First-principles data

- CdH$_{12}$TeO$_9$ [R3, No. 146]: TASK (remark: doubtful) hole effective mass m$_h$* harmonically averaged over directions 6.125 m0
- Co2PdPtMn8 [C2/m]: HSE06 (remark: doubtful: the cell isn't fully relaxed) volume 16.1 Å³/atom
- CoSnF6 [I4/m], spins alternating (110) planes: r2SCAN magnetic moment 0.00 Bohr magnetons per atom
- AgInAl5 [P4/mmm]: PET-MAD-S 1.6 (machine-learned potential) volume 19.0 Å³/atom
- CaTlSbCl$_6$ [P312, No. 149]: LDA (remark: doubtful: it relaxed to a cell whose proportions differ from the given one's by over 8%) hole effective mass m$_h$* harmonically averaged over directions 1.463 m0
- cobalt hafnium germanide Co$_2$Hf$_3$Ge$_4$ [C2/m, No. 12]: HSE06 heat of formation -0.45 eV atom⁻¹
- B1 CdO, -1.5% uniaxial strain along [001]: optB88-vdW volume 13.4 Å³/atom [measured: unstrained CdO (Fm-3m): volume = 12.95 Å³/atom (diffraction)]
- CuTl$_2$Cl$_2$Br$_2$ [I4/mmm, No. 139]: r2SCAN unit cell dimension a 4.857 Å, lattice parameter c 16.26 Å, calculated density 6.084 g/cm³, mean nearest-neighbor separation 2.720 Å, shortest center-to-vertex distance in the Cu coordination polyhedron 2.429 Å, maximum first-shell bond length around copper 2.576 Å
- Pt$_7$Co intermetallic [Fm$\bar{3}$m, No. 225]: HISS (remark: doubtful) polycrystalline longitudinal sound velocity 4.520 km/s, polycrystalline transverse sound velocity 2.325 km/s, Debye characteristic temperature from elastic data 315.5 K
- HfZnGa$_2$ intermetallic [P4/mmm, No. 123]: r2SCAN volume 16.1 Å³/atom
- GdY3Al4O12 [Pm]: PBEsol hole effective mass m$_h$* harmonically averaged over directions 1.045 m0, largest local magnetic moment (spin contribution) 6.858 μB
- tantalum nickel silicide TaNiSi$_3$ [P2/m, No. 10]: r2SCAN mean density of states in a window of roughly ±0.2 eV centred on E$_F$ 0.420 states/eV per atom
- YPt$_5$ intermetallic [Cm, No. 8], on the lattice of PuPt5: MGGAC calculated band-gap energy 0.00 eV
- ZnPbSeTe [P3m1]: r2SCAN electron effective mass 0.45 m0
- Al$_2$CO [R$\bar{3}$m, No. 166]: r2SCAN hole effective mass m$_h$* harmonically averaged over directions 0.621 m0
- SNF$_3$ [Pnma, No. 62], at 2 GPa: r2SCAN hole effective mass m$_h$* harmonically averaged over directions 2.649 m0
- HgAg$_2$GeS$_2$Se$_2$ [Fmm2, No. 42]: HISS+SOC calculated band-gap energy 1.19 eV
- Ge3Sn4C3 [R3m]: PBEsol volume 18.9 Å³/atom
- scandium oxide ScO$_2$ [C2/m, No. 12], -2.4% biaxial strain in the (001) plane: r2SCAN+D3(BJ) ΔE vs. the undeformed cell 13.14 meV per atom, average in-plane stress (σ$_{xx}$ + σ$_{yy}$)/2 (tensile > 0) -8.738 GPa
- Ba$_2$Li$_6$In intermetallic [P$\bar{3}$m1, No. 164]: r2SCAN mean density of states in a window of roughly ±0.2 eV centred on E$_F$ 0.493 states/eV per atom
- GeSc$_2$Te$_4$ [I$\bar{4}$, No. 82], on the lattice of GeIn2Te4: WC electron effective mass 0.81 m0
- SiSSe [P2$_1$/c, No. 14], -2% uniaxial strain along [001]: r2SCAN+D3(BJ) (remark: doubtful) electron effective mass 0.59 m0
- SnNb$_3$S$_5$Se$_3$ [P3m1, No. 156], at 1 GPa: vdW-DF2 mean density of states in a window of roughly ±0.4 eV centred on E$_F$ 0.525 states/eV per atom
- MnAcTeO$_6$ [P$\bar{3}$1c, No. 163]: BEEF-vdW spin polarization ratio near the Fermi energy 95.82 %, largest local magnetic moment (spin contribution) 3.678 μB, relative energy E$_{rel}$ (reference: P312 ordering) 1.003 meV per atom